Calculated properties

According to DFT (LDA), an As atom occupying a Te lattice site (As_{Te}) (next to 6 Ge) in Sc2Ge2Te5 (space group P-3m1) (1 in 20) has a calculated width of the largest electronic gap close to E_F of 0.346 eV and a calculated HOMO-LUMO energy gap ΔE_HL of 0.000 eV.

At the r²SCAN+rVV10 level, ordered SnS0.75Se1.25 (space group P1) shows a calculated width of the largest electronic gap close to E_F of 0.881 eV and a calculated HOMO-LUMO energy gap ΔE_HL of 0.881 eV.

At the DFT-r2SCAN level, a neutral O vacancy (V_{O}) (site 3 of 4) in MgZn2O3 (space group R3) (24-atom cell) shows a calculated width of the largest electronic gap close to E_F of 2.033 eV and a calculated HOMO-LUMO energy gap ΔE_HL of 2.033 eV. When MgZn2O3 (alloy, P63mc) is measured, the band gap is 3.99 eV (film, optical transmission).

According to PBE0@PBE, Mg2GeSiN4 (space group Pc) has a calculated width of the largest electronic gap close to E_F of 5.265 eV and a calculated HOMO-LUMO energy gap ΔE_HL of 5.265 eV.

At the DFT-PBEsol level, neutral Cu in an interstitial position (Cu_{i}) in BeCdSeS (space group Pmm2) (32-atom cell) shows a calculated width of the largest electronic gap close to E_F of 1.212 eV and a calculated HOMO-LUMO energy gap ΔE_HL of 0.000 eV.

At the HSE06@PBE level, a neutral O vacancy (V_{O}) in anatase hafnium(IV) oxide (space group I4_1/amd) (30-atom cell) shows a calculated width of the largest electronic gap close to E_F of 3.816 eV and a calculated HOMO-LUMO energy gap ΔE_HL of 2.361 eV. Experiment gives undoped HfO2 (monoclinic, P21/c) a band gap of 5.8 eV.

According to DFT-HSE06, Bi substituting for Ge in GeSiO4 (space group C2) (1 in 6) has a calculated width of the largest electronic gap close to E_F of 3.108 eV, a calculated HOMO-LUMO energy gap ΔE_HL of 1.581 eV, a total spin moment per cell of 1 Bohr magnetons and a largest local spin magnetic moment μ_spin of 0.199 Bohr magnetons.

According to r²SCANh, ordered Cd0.5Zn0.5Te (space group P3m1) has a calculated width of the largest electronic gap close to E_F of 1.730 eV and a calculated HOMO-LUMO energy gap ΔE_HL of 1.730 eV.

According to HSE06@PBE, Al10Sb5PAs4 (space group P1) has a calculated width of the largest electronic gap close to E_F of 1.642 eV and a calculated HOMO-LUMO energy gap ΔE_HL of 1.642 eV.

According to DFT-HSE06, a neutral Zn vacancy (V_{Zn}) (site 1 of 2) in Mg2CdZn2O5 (space group Cm) (30-atom cell) has a calculated width of the largest electronic gap close to E_F of 1.921 eV, a calculated HOMO-LUMO energy gap ΔE_HL of 0.256 eV, a total spin moment per cell of 2 Bohr magnetons and a largest local spin magnetic moment μ_spin of 0.569 Bohr magnetons.

According to DFT (LDA), a neutral S vacancy in a sheet of HfS2 (36-atom cell) has a calculated width of the largest electronic gap close to E_F of 1.217 eV and a calculated HOMO-LUMO energy gap ΔE_HL of 0.000 eV.

At the rVV10 level, a neutral Mo-on-Te antisite in WMoS2Te2 (space group P-6m2) (under -1.6% of biaxial strain in the (0001) plane (on the ordered crystal's own axes), 24-atom cell) (remark: doubtful: the moment doesn't fit the electron count, so bands are partly filled on this k-mesh) shows a calculated width of the largest electronic gap close to E_F of 0.255 eV and a calculated HOMO-LUMO energy gap ΔE_HL of 0.000 eV.